Computed values

According to SevenNet-l3i5 (machine-learned potential), orthorhombic TiZrMg2O6 [Amm2] has a volume of 14 Å³ per atom.

At the PBEsol+U level, cubic Ti2LaKO6 [Fm-3m] (remark: doubtful: it includes the strain energy of another functional's geometry) shows an energy relative to the Amm2 structure of 56.54 meV/atom.

At the B3LYP level, monoclinic ZnSnO2 [C2/m] shows a calculated band gap of 1.8 eV.

At the PET-OMAD-S (machine-learned potential) level, wurtzite SiGe [P63mc] (+1.2% uniaxial strain along [11-20]) shows an energy relative to the unstrained cell of 1.041 meV/atom and a uniaxial stress, positive in tension of 1.340 GPa.

At the DFT-r2SCAN level, orthorhombic PVO4 [Cmcm] (-2.25% (001) biaxial strain) shows a largest spin moment on one atom of 1.886 μB and a mean in-plane stress, positive in tension of -6.346 GPa. Experimentally, unstrained PVO4 (Cmcm) has an ordered moment of 0.8 μB (for V, 2 K, neutron powder diffraction).

At the PET-OMAD-S (machine-learned potential) level, monoclinic AlGa6N2As5 [Cm] shows a shear modulus (Hill average) of 46.56 GPa, a Young's modulus (Hill average) of 117.0 GPa, a Poisson's ratio (Hill average) of 0.256, a longitudinal speed of sound in a polycrystal of 5.146 km/s, a transverse speed of sound in a polycrystal of 2.947 km/s and an elastic Debye temperature of 366.8 K.

According to DFT-PBEsol, monoclinic SnPdAg2 [Pm] (-1% (100) biaxial strain) has a density of states within about 0.2 eV of the Fermi level of 0.352 states/eV per atom, an energy relative to the unstrained cell of 1.639 meV/atom and a mean in-plane stress, positive in tension of -1.620 GPa.

At the PBE+D3(BJ) level, trigonal GaIn3Se4 [P3m1] (ε_[0001] = -1%, uniaxial) (remark: without LO-TO splitting) shows a highest zone-center phonon frequency of 257 cm⁻¹.

At the DFT-r2SCAN level, monoclinic PdCo [C2/m] (+1% (100) biaxial strain) shows a volume of 13 Å³ per atom.

According to WC, Hf2VC3 [I4/mmm] has a formation energy of -0.8 eV per atom.

At the DFT (LDA) level, orthorhombic Nb2CN [Imm2] (+1% (001) biaxial strain) shows a density of states within about 0.2 eV of the Fermi level of 0.533 states/eV per atom and a mean Fermi velocity of 3.314 10⁵ m/s.

At the DFT-PBEsol level, rhombohedral Nb2PbO6 [R3] (+1.5% (0001) biaxial strain) shows a strain normal to the (0001) plane of -0.051 %.

According to PET-MAD-S 1.6 (machine-learned potential), Ga3NPSb [P3m1] has a volume of 20 Å³ per atom.

At the PBE0 level, orthorhombic GeSiO4 [Cmmm] shows a calculated smallest direct gap of 5.899 eV.

At the DFT-HSE06 level, monoclinic PbGe4SiN8 [C2/m] shows a calculated band gap of 1.6 eV.

At the DFT-PBEsol level, hexagonal GaCu2BSi2 [P-6m2] shows a lattice constant a of 3.813 Å, a lattice constant c of 6.457 Å, a density of 5.388 g/cm³ and a mean distance to the nearest neighbour of 2.320 Å.